DFT results

[Stillinger-Weber (force field)] gallium(III) nitride, (0001) in-plane biaxial strain of +1.5%: volume = 11.7 Å^3/atom [experimental value: unstrained GaN (P63mc): volume = 11.52 Å³/atom (diffraction)]
[PET-OMAD-S (machine-learned potential)] indium gallium nitride InGaN2 [P3m1, no. 156], (0001) in-plane biaxial strain of -1.5%: volume = 13.2 Å^3/atom
[LDA] strontium mercury arsenide SrHg2As2 [P-3m1, no. 164]: volume = 24.5 Å^3/atom
[PET-MAD-S 1.6 (machine-learned potential)] GeSi2O6 [C222, no. 21], (001) in-plane biaxial strain of +1.6%: volume = 14.7 Å^3/atom
[MEAM (force field)] MnFeCo6 intermetallic [P4/mmm, no. 123], under an applied pressure of 3 GPa: volume = 11.1 Å^3/atom
[GGA-PBEsol] BaPdCdCu intermetallic [F-43m, no. 216]: volume = 22.3 Å^3/atom
[PET-OMat-S (machine-learned potential)] orthorhombic platinum monosilicide: volume = 15.3 Å^3/atom [experimental value: volume = 14.95 Å³/atom (diffraction)]
[rigid-ion Morse (force field)] gahnite (zinc aluminate), (001) in-plane biaxial strain of -0.8%: volume = 9.3 Å^3/atom [experimental value: unstrained ZnAl2O4 (Fd-3m): volume = 9.44 Å³/atom (diffraction)]